Crystal & Symmetry & Functional & Total (electronic + ionic) dielectric constant & experiment \\
\hline
Ca2CoSi2O7 & P-421m & r²SCAN+U, with HSE06's ε∞ & 11.2 & static permittivity = 12.44 (in the basal plane, two-terminal capacitance at 1 MHz) \\
InGa3O6 & Cm & r²SCANh & 10.5 & - \\
columbite magnesium niobate & - & DFT-r2SCAN & 21.7 & static permittivity = 21 (ceramic, 298 K) \\
gadolinium molybdate & C2/c, monoclinic & r²SCAN+U+rVV10, with HSE06's ε∞ & 12.0 & Gd2Mo3O12 (Pba2): static permittivity = 10 (298 K, constant stress) \\
Zn$_3$MnSe$_4$ & P$\bar{4}$3m, cubic & r²SCAN+rVV10, with HSE06's ε∞ & 8.7 & - \\
cubic hafnium dioxide & - & DFT-r2SCAN & 34.8 & static permittivity = 22 (single crystal, 298 K, stabilized with 15% yttria) \\
Hf3SnO8 & P1 & DFT-r2SCAN & 18.0 & Hf3SnO8 (alloy, Pbcn): static permittivity = 13 (dielectric measurement) \\
Ba$_2$TiSi$_2$O$_8$ & P4bm, tetragonal & r²SCAN+U & 13.6 & static permittivity = 15 (fresnoite, tetragonal, single crystal, along a, constant stress) \\
NaSmS$_2$ & R$\bar{3}$m, rhombohedral & HSEsol & 13.2 & - \\
silver tetracyanoborate & P$\bar{4}$3m, cubic & DFT-r2SCAN & 3.1 & - \\
Mg$_2$NbN$_3$ & Cmc2$_1$, orthorhombic & DFT-r2SCAN & 10.4 & - \\
Ga$_2$SiS & I$\bar{4}$2d, tetragonal & r²SCAN+rVV10 & 13.7 & - \\
SrZnB$_2$O$_5$ & C2, monoclinic & PBE0 & 8.1 & - \\
Pb$_2$TeBr$_2$ & P$\bar{3}$m1, trigonal & HSEsol & 42.2 & - \\
γ-C2S & - & r²SCAN+U & 7.6 & - \\
Na$_3$TiF$_6$ & P2$_1$/c, monoclinic & r²SCAN+U, with HSE06's ε∞ & 10.0 & - \\
NaBa$_4$Al$_2$B$_8$O$_{18}$Br$_3$ & P4$_2$nm, tetragonal & r²SCAN0 & 7.3 & - \\
scheelite-type calcium molybdate & I4$_1$/a, tetragonal & PBE0 & 11.1 & static permittivity = 10.8 (ceramic, microwave frequency) \\
pyrochlore dysprosium titanate & - & r²SCAN0 & 83.8 & - \\
Ag$_2$BeSiSe$_4$ & I$\bar{4}$, tetragonal & DFT-HSE06 & 8.8 & - \\
MgBeSn2P4 & I-4 & r²SCANh & 10.9 & - \\
SnO(SO4) & C2/c & DFT-HSE06 & 7.9 & - \\
Ba$_4$Hf$_3$O$_{10}$ & I4/mmm, tetragonal & PBE0 & 32.1 & - \\
Sr2GeO4 & P21/c & DFT-HSE06 & 12.9 & - \\
CaVO$_2$ & R$\bar{3}$m, rhombohedral & r²SCAN, with HSE06's ε∞ & 9.8 & - \\
Ba$_3$Hf$_2$O$_7$ & I4/mmm, tetragonal & r²SCANh & 28.5 & - \\
indium molybdate & Pbcn, orthorhombic & DFT-HSE06 & 6.4 & - \\
CsCu$_3$O$_2$ & P$\bar{3}$m1, trigonal & DFT-r2SCAN & 8.0 & - \\
Mn2InCr3Se8 & R-3m & r²SCAN, with HSE06's ε∞ & 11.7 & - \\
Ag$_2$InGaS$_4$ & I$\bar{4}$, tetragonal & r²SCANh & 8.8 & - \\
Rb$_3$YF$_6$ & P2$_1$/c, monoclinic & r²SCAN0 & 7.8 & - \\
forsterite (magnesium orthosilicate) & Pnma, orthorhombic & r²SCAN0 & 6.6 & static permittivity = 6.2 (forsterite, at 1 MHz) \\